Computed values

Formula  Space group  measured  Theory  Remark  Result
CoNi2CuAl4  R-3m  -  DFT (r2SCAN)  -  bulk modulus 163 GPa
Sc₁₆O₁₅  R-3m  -  DFT (r2SCAN)  -  interstitial electron count per f.u. 0.03
LaCu₂Zn  P6₃/mmc  -  DFT (r2SCAN)  -  real part of the dielectric function at 633 nm -11; Im(ε) at 633 nm 13
MnNi₃Ge₂  P6₃/mmc  -  DFT (r2SCAN)  -  avg. Bader vol. (Mn) 10.8 Å³; avg. Bader vol. (Ni) 11.8 Å³; avg. Bader vol. (Ge) 14.1 Å³
HoAuGe  P6₃mc  -  DFT (r2SCAN)  metallic, and in good metals electrons carry most of the heat  Pugh's ductility index (B/G) 2.06; longitudinal wave velocity 3.84 km s⁻¹; transverse sound velocity 2.09 km s⁻¹; average acoustic velocity 2.33 km s⁻¹; Debye temp. 253 K; κ_min 0.60 W/mK
LaRu₃Si₂  P6/mmm  -  DFT (r2SCAN)  -  L* 74; CIELAB a* (+ red, − green) 3; b* -1; C* (CIELAB color) 4
Zr3O3N2  Cmc21  -  r2SCAN shifted to the HSE06 gap  -  threshold energy for direct absorption of 1 per micrometer 4.17 eV; computed absorption edge offset above E_g 0.08 eV; threshold energy for direct absorption of 10 per micrometer 4.55 eV; α at 589 nm (direct transitions only) 0.00 per μm; ideal solar cell efficiency for a 0.5 μm thick absorber with direct absorption only 0.0 %
K2Pd2USe4  C2/m  -  r2SCAN+rVV10  -  density of states at the Fermi level with spin-orbit coupling 0.33 per eV per atom
LiPb2B5O10  P21/m  -  DFT (r2SCAN)  -  nearest-neighbour bond length d(B–O) 1.34 Å; nearest-neighbour bond length d(Li–O) 1.83 Å; nearest-neighbour bond length d(Pb–O) 2.31 Å
Sc6AgIn3  P21/m  -  DFT (r2SCAN)  -  nearest-neighbour bond length d(Sc–Ag) 2.77 Å; nearest-neighbour bond length d(Sc–In) 2.96 Å; smallest scandium–scandium separation d_min 3.11 Å
CsK₂TlBr₄  P2/m  -  r2SCAN+rVV10  -  electron DOS mass m_de 0.69 m_e; effective density of states at the conduction band edge at 300 K 1.4e+19 cm⁻³; ΔE to next CB 0.84 eV; effective mass of holes 2.9 m_e; hole DOS effective mass 3.9 m_e; valence-band effective DOS at 300 K 2e+20 cm⁻³
Cm₅Nb₂O₁₂  C2/m  -  hybrid DFT (HSE06)  -  computed smallest valence-to-conduction band separation at the same k-point 1.81 eV
Ba₃YIrO₆  R-3c  -  DFT (r2SCAN)  -  m_e* 1.20 m_e
Hf₂FeAl  P4/mmm  -  DFT (r2SCAN)  -  unscreened plasma energy of the conduction electrons 2.90 eV; lowest principal unscreened plasma frequency 2.09 eV; lowest-energy plasmon 17.19 eV; solar absorptance α_s (opaque) 46 %; visible light transmittance of a 10 nm film 18 %; spectral extent of optical hyperbolicity 0.00 eV
RhTiTe₄  C2/m  -  r2SCAN+rVV10  -  number of electrons in occupied 4d states per Rh atom 8.3; rhodium 4d band centre (filled states only, Fermi level at zero) -2.83 eV; number of electrons in occupied 3d states per Ti atom 2.8; titanium 3d band centre (filled states only, Fermi level at zero) -2.35 eV; number of electrons in occupied 5s states per Te atom 1.9; tellurium 5s band centre (filled states only, Fermi level at zero) -11.34 eV
Ag₂PbMgCl₆  R3  -  r2SCAN+rVV10 shifted to the HSE06 gap  -  n_o(589 nm) 1.98; refractive index for 589 nm light polarised parallel to the c-axis 1.95
YScSn  P4/nmm  -  DFT (r2SCAN)  -  R at λ = 450 nm 48 %; R at λ = 550 nm 49 %; R at λ = 633 nm 51 %; R at λ = 650 nm 52 %
Y₆As₂P₃S  C2/m  -  DFT (r2SCAN)  metallic, and in good metals electrons carry most of the heat  Pugh's ductility index (B/G) 1.41; longitudinal wave velocity 5.99 km s⁻¹; transverse sound velocity 3.61 km s⁻¹; average acoustic velocity 4.00 km s⁻¹; Debye temp. 417 K; κ_min 0.90 W/mK
Yb₈Tl₃  P-1  volume = 32.38 Å³/atom (diffraction)  DFT (r2SCAN)  -  average volume per atom 30.5 Å³/atom
CsRbAuAs  P21/m  -  r2SCAN+rVV10  -  electron DOS mass m_de 0.40 m_e; effective density of states at the conduction band edge at 300 K 6.2e+18 cm⁻³; ΔE to next CB 0.72 eV; effective mass of holes 1.8 m_e; hole DOS effective mass 1.7 m_e; valence-band effective DOS at 300 K 5.5e+19 cm⁻³
iron(III) chloride (FeCl₃)  P312  -  r2SCAN+U+rVV10 shifted to the HSE06 gap  -  refractive index extrapolated to infinite wavelength 2.08; clamped-ion dielectric permittivity ε(∞) 4.31; refractive index n (λ = 589 nm) 2.23; optical birefringence (λ → ∞) 0.096; birefringence value (Δn) at λ = 589 nm 0.149; Abbe number (ν_d) 7.0
La₆MgGe₂Se₁₄  P3  -  DFT (r2SCAN)  -  bandgap (r2SCAN, SOC not included) 1.67 eV
K₃DyAs₂S₈  C2/c  -  r2SCAN+rVV10  -  m_e* 1.10 m_e
Y₂MoTe₃O₁₂  Pnma  -  r2SCAN+rVV10 shifted to the HSE06 gap  -  refractive index extrapolated to infinite wavelength 2.10; clamped-ion dielectric permittivity ε(∞) 4.41; refractive index n (λ = 589 nm) 2.16; optical birefringence (λ → ∞) 0.150; birefringence value (Δn) at λ = 589 nm 0.168; Abbe number (ν_d) 27